Computed values

Task: estimate the MEAM (force field) result for alpha-Fe.
Answer: volume 11.7 Å³/atom
Measurements on Fe (Im-3m) find a volume of 11.64 Å³/atom (10 K, diffraction).

Task: estimate the PBE+D3(BJ) result for a 2D form of GaSe (2L, parallel orientation, Se eclipsing Se).
Answer: electron affinity 3.91 eV

Q: What does PET-OMAD-S (machine-learned potential) give for CN3Zr4 in C2/m?
A: The volume is 12.0 Å³/atom.

Task: estimate the DFT-PBE result for ordered AlSb0.5As0.5 in P-4m2 (4/4 superlattice).
Answer: hole mass (harmonic mean over directions) 0.218 m_e

Task: estimate the DFT (LDA) result for VSnS4 in P2/m (remark: doubtful: it includes the strain energy of another functional's geometry).
Answer: formation energy -0.67 eV/atom

Q: What does MACE-MPA-0 (machine-learned potential) give for ordered Ba0.5Sr0.5Cd2As2 in P-3m1 (1/1 superlattice)?
A: The bulk modulus is 49 GPa.

Q: What does DFT (r2SCAN) give for ordered AgTa0.5Nb0.5O3 in R-3 (1/1 superlattice)?
A: The hole mass (harmonic mean over directions) is 1.762 m_e.

Q: What does DFT (r2SCAN) give for ordered Na0.5Li0.5AlS2 in P3m1 (1/1 superlattice)?
A: The theoretical band gap is 0.84 eV.

Task: estimate the PBE+D3(BJ) result for a sheet of ZrAsBr (two layers, turned 180°, As over Br) (remark: doubtful).
Answer: ionization potential 4.80 eV

Q: What does AM05 give for Zr2TaTiSi4 in Pm (2 + 2 superlattice)?
A: The density of states within about 0.4 eV of the Fermi level is 0.413 states/eV per atom.

Q: What does DFT-PBEsol give for As2Nb2P2TaV in Pmn21 (2/2 superlattice)?
A: The mean distance from V to its 6 nearest neighbours is 2.467 Å.

Q: What does DFT (r2SCAN) give for a 2D form of S2Zr (bilayer, parallel stacking, S over Zr)?
A: The ionization potential is 6.69 eV.

Q: What does DFT-PBE give for CuPd in P4/nmm (2/2 superlattice)?
A: The resistivity times mean free path, ρλ (along c) is 11.88 10⁻¹⁶ Ω m².

Task: estimate the DFT (r2SCAN) result for Hf2GeSiO8 in I-4 (remark: doubtful: it includes the strain energy of another functional's geometry).
Answer: formation energy -3.17 eV/atom

Task: estimate the DFT-PBEsol result for ordered Sc0.5Al0.5N in P3m1.
Answer: formation energy -1.55 eV/atom

Q: What does LDA (VWN) give for L10 FeNi in P4/mmm?
A: The magnetic moment is 1.59 μB/atom.
When Fe0.5Ni0.5 (alloy, Fm-3m) is measured, the saturation moment per atom is 1.56 μB (single crystal, 300 K, disordered, volume magnetization).